Computed values

| Crystal | Symmetry | System | Functional | Remark | Top optical phonon [cm-1] | lab value |
|---|---|---|---|---|---|---|
| ordered Sn0.25Si0.75O2 | Pmmm | - | DFT (PBEsol) | without LO-TO splitting | 939 | - |
| VTa4 | R-3m | - | DFT (PBEsol) | without LO-TO splitting | 192 | - |
| In3AlNSb3 | Amm2 | - | DFT (PBEsol) | without LO-TO splitting | 441 | - |
| Zr3Ga5 | Pmmm | - | DFT (r2SCAN) | without LO-TO splitting | 245 | - |
| ordered In0.5Al0.5N | R-3m | at 6 GPa | DFT (r2SCAN) | without LO-TO splitting | 658 | - |
| MgPb3Se3Te | R3m | with the lattice vectors of CdPb3Se3Te | MACE-MPA-0 (machine-learned potential) | without LO-TO splitting | 232 | - |
| Ca3PF3 | P2_1/m | - | DFT (r2SCAN) | without LO-TO splitting | 485 | - |
| Ga4N3Sb | P3m1 | - | DFT (PBEsol) | without LO-TO splitting | 683 | - |
| ordered In0.5Ga0.5N | R-3m | - | DFT (r2SCAN) | without LO-TO splitting | 591 | - |
| Lu2Sc3In2N7 | R3m | - | MACE-MPA-0 (machine-learned potential) | without LO-TO splitting | 602 | - |
| Nb10CoRh | C2/m | -1.5% equibiaxial strain in (100) | DFT (PBEsol) | without LO-TO splitting | 258 | - |
| Fe6Al3VSi2 | Cmmm | uniaxial strain ε = +1.6% along [001] | DFT (PBEsol) | without LO-TO splitting | 394 | - |
| Cu2As | P4/nmm | - | MACE-MPA-0 (machine-learned potential) | without LO-TO splitting | 196 | - |
| SrPdO3 | P6322 | - | SevenNet-l3i5 (machine-learned potential) | without LO-TO splitting | 551 | - |
| ordered Mg0.5Cd1.5SnO4 | R-3m | - | DFT (PBEsol) | without LO-TO splitting | 659 | - |
| MgGeO3 | Pmma | - | PET-OMat-S+D3(BJ) (machine-learned potential) | without LO-TO splitting | 846 | MgGeO3 (R-3): highest zone-centre phonon = 722 cm⁻¹ (powder, Raman and infrared spectroscopy) |